Computed values

Q: What does r2SCAN meta-GGA give for Cd$_{6}$S$_{3}$Se$_{2}$Te (#8) (-1% isotropic strain within the (001) plane)?
A: The volume is 28 Å³/atom.

Q: What does DFT (PBE) give for theta-NTa (#187) (+3.6% [0001] uniaxial strain)?
A: The density of states within about 0.2 eV of the Fermi level is 0.034 states/eV per atom, the energy relative to the unstrained cell is 31.34 meV/atom and the uniaxial stress, positive in tension is 24.99 GPa.

Task: estimate the DFT-LDA result for Mo6RuNi (Pm-3) (-4.5% uniaxial strain along [001], other dimensions held).
Answer: density of states within about 0.2 eV of the Fermi level 1.222 states/eV per atom

Q: What does DFT (PBE) give for GeSi5 (Pmma) (at 3 GPa)?
A: The volume is 20 Å³/atom.

Task: estimate the HSE06@PBE result for SiO2 (Ima2).
Answer: theoretical band gap 7.4 eV
When SiO2 (phase not stated) is measured, the band gap is 9.0 eV (indirect).

Q: What does r2SCAN meta-GGA give for an isolated sheet of Cl$_{6}$LiNb?
A: The ionization energy is 7.9 eV.

Task: estimate the DFT-LDA result for Cu4In3AlO8 (P2/m) (+1% uniaxial strain along [001]).
Answer: theoretical band gap 0.4 eV

Task: estimate the SevenNet-0 (machine-learned potential) result for F$_{4}$In$_{4}$MgN$_{4}$Zn (#216).
Answer: longitudinal speed of sound in a polycrystal 4.593 km/s, transverse speed of sound in a polycrystal 2.125 km/s and elastic Debye temperature 291.4 K

Q: What does r2SCAN meta-GGA give for AlCo (#12) (magnetic ordering: ferromagnetic) (remark: doubtful: it includes the strain energy of another functional's geometry)?
A: The energy of formation is -0.3 eV/atom.
In the lab, AlCo (Pm-3m) shows a formation enthalpy of -26.4 kcal/mol, or -0.572 eV/atom (298 K).

Q: What does rev-vdW-DF2 give for Ga$_{2}$S$_{4}$Zn (#160)?
A: The energy relative to the I-4 structure is 135.1 meV/atom.

Task: estimate the MACE-MPA-0+D3(BJ) (machine-learned potential) result for InTe (#194).
Answer: bulk modulus 23 GPa
In the lab, InTe (I4/mcm) shows a bulk modulus of 28.7 GPa (high-pressure diffraction).

Task: estimate the r2SCAN+D3(BJ)-ATM result for hexagonal GaTe (P63/mmc).
Answer: shear modulus (Hill average) 15.95 GPa, Young's modulus (Hill average) 39.25 GPa, elastic constant C11 79.86 GPa, elastic constant C12 19.76 GPa and elastic constant C13 7.17 GPa